DFT results

| crystal | space group | functional | remark | highest zone-center phonon frequency [cm⁻¹] | experimental value |
|---|---|---|---|---|---|
| HfAgZn | No. 189 | PBEsol | without LO-TO splitting | 188 | - |
| RhNiCu4 | No. 123 | LDA | without LO-TO splitting | 294 | - |
| TaNi4Ga | No. 12 | PBEsol | without LO-TO splitting | 275 | - |
| Ca2Pd6Si | No. 166 | PET-OMat-S (machine-learned potential) | doubtful; without LO-TO splitting | 382 | - |
| Mn2Ga2Se5 | No. 164 | rVV10 | not the ground state; without LO-TO splitting | 258 | - |
| WCo4Al | P-3m1 | MACE-MPA-0 (machine-learned potential) | without LO-TO splitting | 335 | - |
| Mn3Au4 | I4/mmm | r2SCAN | not the ground state; without LO-TO splitting | 211 | - |
| CsBeCl3 | C2/m | PET-OMat-S (machine-learned potential) | without LO-TO splitting | 606 | - |
| La3Cu2 | No. 139 | MACE-MPA-0 (machine-learned potential) | without LO-TO splitting | 100 | - |
| HfMnO4 | No. 13 | CHGNet 0.3.0 (machine-learned potential) | not the ground state; without LO-TO splitting | 654 | - |
| PdRuF6 | No. 148 | SevenNet-l3i5 (machine-learned potential) | without LO-TO splitting | 483 | - |
| SrAu2Sn2 | No. 11 | PET-OMat-S (machine-learned potential) | without LO-TO splitting | 153 | - |
| MgZn5O6 | No. 12 | PBEsol | without LO-TO splitting | 513 | - |
| Cu2InSe2S | Cc | PET-OMat-S (machine-learned potential) | without LO-TO splitting | 293 | - |
| Mg2GeO4 | Pbam | rigid-ion Morse (force field) | without LO-TO splitting | 858 | Mg2GeO4 (Fd-3m): highest zone-centre phonon = 777 cm⁻¹ (powder, Raman) |
| InAl2P2As | I-4m2 | SevenNet-l3i5 (machine-learned potential) | without LO-TO splitting | 390 | - |
| Ba2SrS3 | No. 71 | PET-MAD-S 1.6 (machine-learned potential) | without LO-TO splitting | 213 | - |
| Sc3Pd2Al3Si | No. 189 | PET-MAD-S 1.6 (machine-learned potential) | without LO-TO splitting | 338 | - |
| TiNbMnRu | No. 99 | PBEsol | without LO-TO splitting | 346 | - |
| Sc5HfN4 | No. 12 | MACE-MPA-0 (machine-learned potential) | without LO-TO splitting | 501 | - |
| Y6PSe3S2 | C2/m | PBEsol | without LO-TO splitting | 339 | - |
| HfNb2CN2 | I4mm | PBEsol | without LO-TO splitting | 675 | - |
| Hf3Mn2Ag | No. 123 | PET-OMat-S (machine-learned potential) | without LO-TO splitting | 236 | - |
| CaY2Te3 | Immm | PET-MAD-S 1.6 (machine-learned potential) | without LO-TO splitting | 182 | - |
| LuBiO3 | Pnma | PBEsol | without LO-TO splitting | 574 | - |
| ZrTiNb2N4 | P3m1 | PBEsol | without LO-TO splitting | 671 | - |
| HfNbAu | No. 129 | SevenNet-0 (machine-learned potential) | without LO-TO splitting | 149 | - |
| Zr5MnSb2 | No. 140 | SevenNet-0 (machine-learned potential) | without LO-TO splitting | 208 | - |
| Mg2Zr2Ti | No. 139 | EAM (force field) | without LO-TO splitting | 291 | - |
| KCaSbI6 | No. 149 | MACE-MPA-0+D3(BJ) (machine-learned potential) | without LO-TO splitting | 185 | - |
| UPO4Cl | No. 63 | SevenNet-l3i5 (machine-learned potential) | without LO-TO splitting | 1002 | - |
| AgAs2 | No. 14 | PET-OMAD-S+D3(BJ) (machine-learned potential) | without LO-TO splitting | 262 | - |